Simulation summary

Calculations on HfSiO4 (I41/amd) with TASK yield a computed band gap of 6.9 eV. In the lab, HfSiO4 (amorphous) shows a band gap of 6.0 eV.

With DFT-LDA, we obtain for rock-salt ZrN (uniaxial strain ∥ [111]: +1.5%) a computed band gap of 0.0 eV. Experiment gives unstrained ZrN (NaCl type, Fm-3m) a band gap of 0 eV (a metal, no gap).

With WC, we obtain for CdTe (P42/mnm) a computed band gap of 0.7 eV. Measurements on CdTe (F-43m) find a band gap of 1.44 eV.

Calculations on H2AlCoO4 (Cm) with RS-DDH yield a computed band gap of 4.2 eV.

Calculations on Au2ZnSiTe4 (I-4) with TPSSh yield a computed band gap of 0.5 eV.

Calculations on BaSr3Mg2As4 (barium strontium magnesium arsenide) (Cm) with GW (G0W0@r2SCAN) yield a computed band gap of 1.8 eV.

With r²SCAN, we obtain for the Ag-In-Au-Sn compound AgInAu2Sn2 (R3m) a computed band gap of 0.0 eV.

Calculations on LiVO3 (lithium vanadium oxide) (Cm) with r²SCAN yield a computed band gap of 3.1 eV. Experiment gives LiVO3 (C2/c) a band gap of 3.1 eV (powder, 295 K, diffuse reflectance).

Calculations on the Zr-Pt compound Zr3Pt (Pm-3n) with HSE yield a computed band gap of 0.0 eV.

With DSH, we obtain for Cs2Li2OIBr (I4mm) a computed band gap of 4.7 eV.

With HSE, we obtain for Sc2YAlO6 (R-3) a computed band gap of 6.1 eV.

Calculations on RhAl3S6 (R-3) with GGA-PBEsol yield a computed band gap of 1.0 eV.

With HSE, we obtain for A-type Y2O3 (P-3m1) (+1.8% shear strain between [0001] and [11-20]) a computed band gap of 5.7 eV. Measurements on unstrained Y2O3 (Ia-3) find a band gap of 5.6 eV (approximate value).

Calculations on Rb4AuBr3 (rubidium gold bromide) (Cmmm) with DFT-LDA yield a computed band gap of 3.3 eV.

Calculations on InBiSe2 (R3m) with HSE yield a computed band gap of 0.8 eV.

Calculations on Ti2CN4 (P-3m1) with optB88-vdW yield a computed band gap of 0.9 eV.

Calculations on PdNi3Si2 (palladium nickel silicide) (P4mm) with HSE yield a computed band gap of 0.0 eV.

With AM05, we obtain for the Zr-Al compound Zr2Al (I4/mcm) a computed band gap of 0.0 eV. Measurements on Zr2Al (phase not stated) find a band gap of 0 eV (metallic, no gap).

Calculations on SiSn (R-3m) with r²SCAN yield a computed band gap of 0.0 eV.

With GGA-PBEsol, we obtain for In4AlP4As (Imm2) ((010) plane strained biaxially by +1.5%) a computed band gap of 0.6 eV.

With HSEsol, we obtain for the Ru-Pd compound RuPd (P4/nmm) a computed band gap of 0.0 eV.

With DFT-LDA, we obtain for the Pd-Co-Sn compound PdCo2Sn4 (R-3m) a computed band gap of 0.0 eV.

Calculations on MgInBr2Cl (P4/mmm) with GGA-PBEsol yield a computed band gap of 2.6 eV.

Calculations on PbSe2 (lead selenide) (Pa-3) with r²SCAN yield a computed band gap of 0.6 eV.